First-principles data

- NaCl-type zirconium monosulfide: r²SCAN (remark: without LO-TO splitting) maximum zone-center phonon frequency (no LO-TO splitting) 242 1/cm
- ordered AlP0.5As0.5 [P3m1, #156], +1% biaxial strain in the (0001) plane: GGA-PBE a-axis length 4.003 Å, lattice parameter c 6.484 Å, crystallographic density Dx 2.950 g/cm³, mean nearest-neighbour (NN) spacing 2.421 Å, shortest bond length from As to its first coordination sphere 2.465 Å, distance from As to its farthest first-shell neighbor 2.488 Å
- ordered In1.5Ga0.5O3 [R3, #146]: HSE06@PBE calculated Eg 2.68 eV
- In4TeSeS2 [P3m1], P3m1 order with 0% unlike pairs: PBE+D3(BJ) calculated Eg 0.18 eV
- Cl3Cs2I3Si [R3m, #160]: HSE06@PBE calculated Eg 1.93 eV
- 4H-germanium, +1.5% biaxial strain in the (0001) plane: Tersoff (force field) V/N 23.2 A^3/atom; vs expt.: unstrained Ge (Fd-3m): volume = 22.63 Å³/atom (298 K, diffraction)
- indium gallium scandium nitride (InGa4ScN6) [P3m1, #156]: MACE-MPA-0 (machine-learned potential) incompressibility 127 GPa
- N8SiTi5 [F-43m, #216], +2% biaxial strain in the (001) plane: GGA-PBEsol (remark: doubtful: the gap is so narrow that the bands may be inverted) CBM effective mass 0.24 m_e
- intermetallic In2AlBi3 [P3m1, #156]: MACE-MPA-0 (machine-learned potential) shear modulus (VRH average) 11.18 GPa, Hill-averaged Young's modulus 30.18 GPa, C11 51.27 GPa, C12 26.39 GPa, C13 23.61 GPa, C33 51.77 GPa
- PbMg2I6 [R3m]: MACE-MPA-0+D3(BJ) (machine-learned potential) (remark: without LO-TO splitting) maximum zone-center phonon frequency (no LO-TO splitting) 294 1/cm
- NiAs-type chromium antimonide [P63/mmc, #194], -1% uniaxial strain along [11-20]: PBE+rVV10L net magnetic moment μ 1.40 μB per atom
- YGaAl2N4 [Pm], on the lattice of InGaAl2N4: HSEsol calculated Eg 3.49 eV
- zirconium nickel telluride (Zr6NiTe2) [P-62m, #189], +1.2% biaxial strain in the (0001) plane: GGA-PBEsol V/N 20.9 A^3/atom
- double perovskite BYNO: CHGNet 0.3.0 (machine-learned potential) V/N 15.7 A^3/atom; vs expt.: volume = 14.99 Å³/atom (diffraction)
- Ti2GeSi3 [P2/c], +1% biaxial strain in the (001) plane: GGA-PBEsol V/N 14.5 A^3/atom
- cubic cadmium fluoride: HSE06@PBE calculated Eg^dir 5.615 eV; vs expt.: smallest direct gap = 8.4 eV
- cesium rubidium platinum chloride (Cs3RbPt2Cl12) [P-4m2, #115], +6.75% shear strain between [001] and [100]: GGA-PBE (remark: doubtful) harmonic mean of the directional hole effective masses 3.654 m_e
- Co6Ge4Si2Zr [P-6m2, #187]: r²SCAN formation energy per atom -0.31 eV per atom
- magnesium cadmium zinc telluride (MgCdZn3Te5) [R3m, #160]: GGA-PBEsol formation energy per atom -0.46 eV per atom
- cubic perovskite lead titanate, at 16 GPa: GGA-PBEsol V/N 11.2 A^3/atom; vs expt.: PbTiO3 (P4mm) at ambient pressure: volume = 12.63 Å³/atom (diffraction)
- tantalum vanadium silicide (Ta2VSi6) [C222, #21], +1.5% biaxial strain in the (001) plane: SevenNet-l3i5 (machine-learned potential) ΔE vs. the undeformed cell 5.093 meV atom⁻¹, average in-plane stress (tensile positive) 3.807 GPa
- intermetallic NiCuAl2 [P4/mmm, #123]: GGA-PBE V/N 12.7 A^3/atom
- scandium indium gallium nitride (Sc3InGa2N6) [C2/c, #15]: r²SCAN crystallographic density Dx 5.938 g/cm³, mean nearest-neighbour (NN) spacing 2.178 Å, a-axis length 10.44 Å, b-axis lattice constant 9.386 Å, lattice parameter c 5.481 Å, lattice angle β of the conventional cell 99.86 °
- CaVS3 [P4mm], spins ferromagnetic: SCAN largest single-site spin moment (m_max) 1.223 μ_B